Computed values

Task: estimate the r2SCAN result for Hf1 O6 Si2 (C2/c).
Answer: atomic volume 12.7 Å3/atom

Task: estimate the r²SCAN+U, by a search for non-collinear orders result for Fe4 Mn1 O8 Zn1 (F4̄3m).
Answer: net moment μ_net with unconstrained spin directions 15.00 μB per formula unit

Task: estimate the PBEsol result for the (10-1) surface of Fe7Al12 (P-1).
Answer: E_vac − E_F 4.04 eV

Q: What does diffusion Monte Carlo on cohesion (with LDA's fixed nodes) give for Ba2HOI (P3m1)?
A: The diffusion Monte Carlo cohesive energy is 4.04 eV atom⁻¹.

In the lab, Fe2 O5 Sr2 (Ima2) shows a formation enthalpy of -2.455 eV/atom (298 K).
Task: estimate the r²SCAN+U result for Fe2 O5 Sr2 (Fmmm).
Answer: ΔE_f -2.39 eV atom⁻¹

Q: What does r²SCAN+rVV10 give for Pb2Ti3O8 (C2/m)?
A: The ΔE_f is -2.75 eV atom⁻¹.

As measured, SrWO4 (I41/a) has a density of 6.372 g/cm³ (tetragonal, X-ray).
Task: estimate the r2SCAN result for scheelite strontium tungstate.
Answer: crystal density 6.33 g/cc, ΔE vs. competing phases -122 meV atom⁻¹ and atomisation energy per atom 6.41 eV atom⁻¹

Task: estimate the r2SCAN result for C1 La1 Mo2 Si2 (P4/mmm).
Answer: magnetization M 0.00 μB/atom

Q: What does r²SCAN+rVV10 give for Nb2 O8 Ti1 Zn1 (P2)?
A: The atomic volume is 10.9 Å3/atom.

Q: What does r²SCAN+rVV10 give for ordered Rb₀.₅K₀.₅S (P6̄2m)?
A: The bulk modulus K is 21 GPa.

Task: estimate the r2SCAN result for B4 Fe4 Pr1 (P4₂/n) (non-spin-polarized).
Answer: crystal density 7.21 g/cc and density of states at the Fermi energy 0.711 per eV per atom

Task: estimate the r²SCAN+rVV10 result for the Cd2 Hg1 S1 Te2 (110) surface (Cmc2₁).
Answer: ionization potential 5.67 eV

Q: What does r2SCAN give for As1 Ca1 Li1 O4 (Cmcm)?
A: The ΔE_f is -2.31 eV atom⁻¹.

Q: What does HSE06 give for As2 O6 Sr3 (P1̄)?
A: The theoretical bandgap energy is 4.61 eV.

Q: What does r2SCAN give for Ta1 W1 (Pm3̄m)?
A: The modulus of rigidity (G) is 71.9 GPa and the modulus of elasticity in tension is 197 GPa.

Task: estimate the HSE06 result for As3 Sb1 Te6 (P2₁/m).
Answer: theoretical lowest direct bandgap 0.77 eV

Q: What does r2SCAN give for the N1 Sb1 Ti3 (011) surface (Imma)?
A: The E_vac − E_F is 4.19 eV.

Task: estimate the PBEsol+DMFT at 600 K with U = 6.8 eV and J = 0.95 eV result for Li1 Mn4 N4 (I4/m) (u: 6.8, j: 0.95, double counting: following, bands: pbesol, kelvin: 600).
Answer: DMFT magnetic-ion character of the band-edge states (lesser of the two edge values, 0 if there is no gap or a broad band defines it) 0.00 %

Task: estimate the r2SCAN result for the As1 Hf1 Pd1 (303̄2) surface (P6̄2m).
Answer: E_vac − E_F 4.09 eV

Task: estimate the r2SCAN result for B2 Na2 O6 Sn1 (R3̄).
Answer: ΔE_f -2.30 eV atom⁻¹

Task: estimate the r2SCAN result for the Co1 Ga8 Sm2 (113) surface (P4/mmm) (non-spin-polarized).
Answer: surface formation energy 1.09 J/m^2

Measurements on BaMoO4 (I41/a) find a bulk modulus of 56 GPa (scheelite, high-pressure synchrotron powder X-ray diffraction).
Q: What does r²SCAN+U give for scheelite-type barium molybdate (I4₁/a)?
A: The bulk modulus K is 63 GPa.

Q: What does r²SCAN+rVV10 give for ordered Hg₀.₄Cd₀.₄Zn₀.₂Se (I4̄m2)?
A: The modulus of rigidity (G) is 15 GPa and the modulus of elasticity in tension is 42 GPa.

Task: estimate the r2SCAN result for the Ag8 Ir1 (100) surface (I4/mmm).
Answer: E_vac − E_F 4.29 eV

In experiments on Si3N4 (phase not stated), the mean surface energy is 1.8 J/m² (clean powder).
Task: estimate the r2SCAN result for the α-silicon nitride (213̄1) surface (remark: may be polar).
Answer: surface formation energy 3.02 J/m^2

Task: estimate the AFQMC on cohesion (with the RPA's size correction) result for Au1 S2 Tl1 (P4/mbm).
Answer: E_coh (AFQMC) 3.169 eV atom⁻¹ and correlation share of E_coh 64 %

Q: What does r2SCAN give for tetragonal Heusler Rh₂FeSn?
A: The modulus of rigidity (G) is 84 GPa and the modulus of elasticity in tension is 222 GPa.

Task: estimate the r²SCAN+U result for Ni9 O10 Zn1 (P1̄).
Answer: bulk modulus K 211 GPa

Q: What does r2SCAN give for the (0001) surface of Cu3In (P63/mmc)?
A: The E_vac − E_F is 4.63 eV.

Measurements on Rb2O (Fm-3m) find a volume of 25.52 Å³/atom (diffraction).
Task: estimate the r2SCAN result for antifluorite rubidium oxide.
Answer: atomic volume 25.6 Å3/atom

Task: estimate the r2SCAN result for Bi2 Co1 Ho6 (P6̄2m).
Answer: ΔE_f -0.55 eV atom⁻¹

Task: estimate the r2SCAN result for Al1 Co1 Fe6 (R3̄m).
Answer: maximum local magnetic moment 2.83 Bohr magnetons, net magnetization 2.11 T, Fermi-level spin polarization magnitude 34 % and energy change from FM to the most stable non-FM ordering 163 meV per magnetic atom